* Na2BrCl [Cmmm]: AM05 lowest ω_opt(Γ) (< 0 if imaginary) 20.94 cm-1, relative permittivity εr (electronic contribution, averaged over directions) 2.110, isotropically averaged refractive index n(λ → ∞) 1.453
* cubic ReO3, at 12 GPa: PET-OMAD-S (machine-learned potential) average volume per atom 12.6 Å³/atom [experiment: ReO3 (Pm-3m) at ambient pressure: volume = 13.02 Å³/atom (diffraction)]
* Mg4SSe2Te [P-4m2]: PET-MAD-S 1.6 (machine-learned potential) lowest ω_opt(Γ) (< 0 if imaginary) 56.82 cm-1, mean κ_lat (T = 300 K) 11.79 W/(m·K), phonon thermal conductivity perpendicular to the c-axis at room temperature 13.68 W/(m·K), c-axis lattice thermal conductivity at room temperature 8.018 W/(m·K), isotopically pure lattice thermal conductivity κ_pure at room temperature, averaged over x, y and z 12.54 W/(m·K)
* BaAg2SiTeS2Se [Cm]: PBEsol (remark: doubtful) relative permittivity εr (electronic contribution, averaged over directions) 8.014, isotropically averaged refractive index n(λ → ∞) 2.831
* Sr4AuGa [P4/mmm]: r2SCAN a 3.891 Å, c-axis length 14.62 Å, ρ 4.631 g/cm3, average nearest-neighbour interatomic distance 3.315 Å
* Sr5Ca3N4Se [Cm]: HSE06 (remark: doubtful: the cell and its end members may not have kept one structure) Ca8N4Se–Sr8N4Se mixing energy (F-43m endmembers as reference) -11.55 meV atom⁻¹
* GaAl2P2As [P3m1]: PBEsol ΔEf -0.47 eV/atom
* Sn2Hg2STe2Se [Pm]: rVV10 ΔEf -0.20 eV/atom
* FeGa2Te4 [P-42m]: PBEsol+SOC (remark: not the ground state) DOS within ~0.2 eV of EF 0.445 states/eV per atom, highest spin moment of any atom 3.123 Bohr magnetons, maximum absolute m_orb over all atomic sites 0.144 Bohr magnetons
* ScTiCu4GaAl [P4/mmm]: PBEsol C33 177.7 GPa, C44 91.47 GPa, Poisson's ratio (Voigt–Reuss–Hill average) 0.304, longitudinal sound speed in the polycrystalline material 5.638 km/s, transverse elastic wave velocity in the polycrystal 2.994 km/s, elastic Debye temperature θD 416.5 K
* Cd2Si2PSbAs2 [C2]: SG4 transverse elastic wave velocity in the polycrystal 2.430 km/s, elastic Debye temperature θD 279.7 K
* VCo3Ga2 [P4/mmm]: SOGGA lowest ω_opt(Γ) (< 0 if imaginary) 120.2 cm-1
* Cs2TlCl3 [Immm], +1.5% biaxial strain in the (001) plane: r2SCAN lowest ω_opt(Γ) (< 0 if imaginary) -53.83 cm-1
* Al3BN2P2 [P-4m2], at 12 GPa: r2SCAN relative volume change -6.491 %
* Hf3In3Al2 [P-62m]: r2SCAN average volume per atom 20.5 Å³/atom
* ordered W0.75Mo0.25 [Pm-3n]: r2SCAN Poisson's ratio (Voigt–Reuss–Hill average) 0.304, longitudinal sound speed in the polycrystalline material 5.423 km/s, transverse elastic wave velocity in the polycrystal 2.880 km/s, elastic Debye temperature θD 379.2 K
* Mg2Zr3O8 [C2/m]: PBE0 lowest ω_opt(Γ) (< 0 if imaginary) 99.38 cm-1
* HfZrRu2Sn2 [P-4m2]: r2SCAN (remark: without LO-TO splitting) highest Γ-point phonon frequency 182 cm-1
* VNbO5 [P4/nmm]: vdW-DF2 calculated E_gap 1.22 eV
* CsRbSr2P2 [P4mm]: HSE06 average volume per atom 38.3 Å³/atom
* InLaPt2Al2 [P-3m1]: HSE06 lowest ω_opt(Γ) (< 0 if imaginary) 56.57 cm-1
* GePb3SiC4Sn [P1]: HSE06 average volume per atom 17.7 Å³/atom
* K2BiO3F [I4mm], on the lattice of K2NbO3F: TPSS calculated direct gap Eg,dir 0.958 eV
* In2GeF4 [I4/mmm]: HSEsol+SOC calculated direct gap Eg,dir 2.556 eV